Calculated properties

compound  space group  system  functional  remark  volume per atom [Å³ per atom]  experiment
Zn3Pt2Sc  Cmmm, no. 65  -  GGA-PBEsol  -  16  -
CdHgTe2  R3m  -  GGA-PBEsol  -  34  -
AlZnMgCa  F-43m, no. 216  P = 4.5 GPa  LAK  -  20  -
SiSn  R-3m  -  GGA-PBEsol  -  27  -
Tl2CuAgSe4  I-42m, no. 121  -  LDA  -  26  -
open-framework Si (Si24)  Cmcm, no. 63  -  BEEF-vdW  -  22  Si (Fd-3m): volume 20.02 Å³/atom (diffraction)
HgLiKSe2  I-4m2, no. 119  -  GGA-PBEsol  -  25  -
Zr2Hf  P6/mmm, no. 191  -  SevenNet-0 (machine-learned potential)  -  23  -
Rb2AgZrOF5  I4mm  -  GGA-PBEsol  -  18  -
K3BAsP  Cc, no. 9  -  WC  -  29  -
V3Ge2Sn  Imm2  -  GGA-PBEsol  doubtful: it relaxed to a cell whose proportions differ from the given one's by over 8%  18  -
Yb4Sb2O  I4/mmm  -  GGA-PBEsol  -  24  -
TiRh3  Pm-3m  -  PET-OMat-S (machine-learned potential)  -  14  volume 13.96 Å³/atom (diffraction)
HgPb5Se3Te3  P3m1, no. 156  -  r²SCAN  -  31  -
Co3CuAl2  P4mm  +3% biaxial strain in the (001) plane  OFR2  -  12  -
Nb2ZnC  P63/mmc  -  PET-OMat-S (machine-learned potential)  -  15  -
NiPdZrGe  F-43m, no. 216  -  HSE  -  15  -
PtPd3Si2  I-42d, no. 122  -  GGA-PBEsol  -  15  -
AlGa2AsSe3  Cm, no. 8  -  LDA  -  23  -
Al2InSe3  C2/m, no. 12  -  PET-OMat-S+D3(BJ) (machine-learned potential)  -  26  -
NbNi6Ga  P4/mmm  -  GGA-PBEsol  -  11  -
GeSi7  Cmm2, no. 35  -  GGA-PBEsol  -  22  -
ZnHfN2  P3m1  +3% uniaxial strain along [0001]  GGA-PBEsol  -  12  -
CaAg2SiSTe3  Cm  -  r²SCAN  -  29  -